Simulation summary

Within PBEsol, Ag2 Ca1 F8 Ge1 [Cmmm, No. 65] is found to have a theoretical widest band gap in the vicinity of the Fermi level of 1.416 eV and a theoretical occupied-unoccupied gap of 1.416 eV. Within HSE06, a neutral vacant mercury site (Va_Hg) (site 3 of 3) in Cd2 Hg3 S3 Se2 [Imm2, No. 44] (30-atom cell) is found to have a theoretical widest band gap in the vicinity of the Fermi level of 0.987 eV and a theoretical occupied-unoccupied gap of 0.000 eV. Within HSE06, bismuth replacing titanium (Bi_Ti) in n = 2 Ruddlesden–Popper Sr3Ti2O7 (1 in 8) is found to have a theoretical widest band gap in the vicinity of the Fermi level of 1.861 eV and a theoretical occupied-unoccupied gap of 0.000 eV. In the lab, undoped Sr3Ti2O7 (I4/mmm) shows a band gap of 3.44 eV (powder, 295 K, diffuse reflectance). In substituting for Co (site 2 of 2) in Co3B2O6 [Pnnm] (1 in 12) was studied in HSE06 (remark: not the ground state; doubtful: the cell isn't fully relaxed), where its theoretical widest band gap in the vicinity of the Fermi level equals 2.906 eV, its theoretical occupied-unoccupied gap equals 0.097 eV, its total spin magnetic moment of the cell equals 32 Bohr magnetons and its maximum local spin moment equals 2.710 Bohr magnetons. Within r2SCAN+rVV10, Al1 Nb1 O6 Ti1 [Cc, No. 9] is found to have a theoretical widest band gap in the vicinity of the Fermi level of 3.555 eV and a theoretical occupied-unoccupied gap of 3.555 eV. Within optB88-vdW, bismuth replacing lead (Bi_Pb) (site 1 of 3) in Pb3 Se2 Sn3 Te4 [Cm, No. 8] (1 in 9) is found to have a theoretical widest band gap in the vicinity of the Fermi level of 0.262 eV and a theoretical occupied-unoccupied gap of 0.000 eV. Ge3 In2 N8 Zn3 [Pm, No. 6] was studied in GW (G₀W₀@r2SCAN), where its theoretical widest band gap in the vicinity of the Fermi level equals 1.165 eV and its theoretical occupied-unoccupied gap equals 1.165 eV. Within HSE06, Cd4ZnSeTe4 [Cm] is found to have a theoretical widest band gap in the vicinity of the Fermi level of 1.346 eV and a theoretical occupied-unoccupied gap of 1.346 eV. Within HSE06, Ag13 O24 S2 Sc13 [R-3, No. 148] (middle pair) is found to have a theoretical widest band gap in the vicinity of the Fermi level of 3.123 eV, a theoretical occupied-unoccupied gap of 3.123 eV and an E(pair) − E(isolated defects) of 1.816 eV. Gallium replacing indium (Ga_In) (site 2 of 2) in Al1 As2 In3 P2 [Amm2, No. 38] (1 in 12) was studied in DD-r2SCANH, where its theoretical widest band gap in the vicinity of the Fermi level equals 1.523 eV and its theoretical occupied-unoccupied gap equals 1.523 eV. H substituting for O in cubic Sc2O3 [Ia-3] (1 in 24) was studied in HSE06, where its theoretical widest band gap in the vicinity of the Fermi level equals 4.331 eV, its theoretical occupied-unoccupied gap equals 1.172 eV, its total spin magnetic moment of the cell equals 1 Bohr magnetons and its maximum local spin moment equals 0.149 Bohr magnetons. Experimentally, undoped Sc2O3 (cubic, Ia-3) has a band gap of 6.0 eV. Within rSCAN, a neutral hydrogen interstitial (H_i) in Ge1 Hf1 O8 Ti2 [Pm, No. 6] (24-atom cell) (remark: doubtful) is found to have a theoretical widest band gap in the vicinity of the Fermi level of 3.456 eV. Arsenic replacing magnesium (As_Mg) in magnesium metasilicate post-perovskite (1 in 6) was studied in DD-RSH-CAM (remark: doubtful), where its theoretical widest band gap in the vicinity of the Fermi level equals 3.876 eV. Experiment gives undoped MgSiO3 (enstatite, Pbca) a band gap of 8.8 eV (300 K, normal-incidence specular reflectance). As substituting for P (site 2 of 2) in α-P3N5 [C2/c] (16.7% As) was studied in DD-RSH-CAM, where its theoretical widest band gap in the vicinity of the Fermi level equals 6.555 eV and its theoretical occupied-unoccupied gap equals 6.555 eV. In the lab, P3N5 (amorphous) shows an optical gap of 5.1 eV (film, approximate value). Within mBEEF, ZnAs2F12 [P-1] is found to have a theoretical widest band gap in the vicinity of the Fermi level of 4.504 eV and a theoretical occupied-unoccupied gap of 4.504 eV. Al2 N6 Sc3 Y1 [P2/m, No. 10] was studied in HISS, where its theoretical widest band gap in the vicinity of the Fermi level equals 1.984 eV and its theoretical occupied-unoccupied gap equals 1.984 eV. Within r2SCAN+rVV10, lead replacing thallium (Pb_Tl) in F6 Pd1 Tl2 [P-3m1, No. 164] (1 in 6) is found to have a theoretical widest band gap in the vicinity of the Fermi level of 1.364 eV and a theoretical occupied-unoccupied gap of 0.096 eV. Within LDA, In substituting for Sr in SrO2 [Cmcm] (1 in 12) (remark: doubtful) is found to have a theoretical widest band gap in the vicinity of the Fermi level of 0.775 eV. Cs1 K1 Se5 [Cm, No. 8] was studied in r2SCAN, where its theoretical widest band gap in the vicinity of the Fermi level equals 1.180 eV and its theoretical occupied-unoccupied gap equals 1.180 eV. Within HSE06, zirconium replacing iodine (Zr_I) in potassium difluoroiodate [Pca21, No. 29] (1 in 4) (remark: doubtful: the cell isn't fully relaxed) is found to have a theoretical widest band gap in the vicinity of the Fermi level of 2.883 eV, a theoretical occupied-unoccupied gap of 1.349 eV, a total spin magnetic moment of the cell of 1 Bohr magnetons and a maximum local spin moment of 0.287 Bohr magnetons. Within vdW-DF-cx, carbon replacing nitrogen (C_N) (site 2 of 3) in In5 N6 Sc1 [P31m, No. 157] (1 in 18) is found to have a theoretical widest band gap in the vicinity of the Fermi level of 0.245 eV and a theoretical occupied-unoccupied gap of 0.245 eV. Within DD-r2SCANH, selenium replacing chlorine (Se_Cl) in Cl1 N5 S5 [C2/c, No. 15] (1 in 4) is found to have a theoretical widest band gap in the vicinity of the Fermi level of 1.776 eV, a theoretical occupied-unoccupied gap of 1.776 eV, a total spin magnetic moment of the cell of 1 Bohr magnetons and a maximum local spin moment of 0.655 Bohr magnetons. A neutral Ru-on-Fe antisite in RuFeP4 [P2/m] (24-atom cell) was studied in HSE06, where its theoretical widest band gap in the vicinity of the Fermi level equals 1.051 eV and its theoretical occupied-unoccupied gap equals 1.051 eV. Iodine replacing selenium (I_Se) (site 2 of 2) in Pb6 S1 Se2 Te3 [P3m1, No. 156] (1 in 8) was studied in HSE06, where its theoretical widest band gap in the vicinity of the Fermi level equals 0.835 eV and its theoretical occupied-unoccupied gap equals 0.000 eV.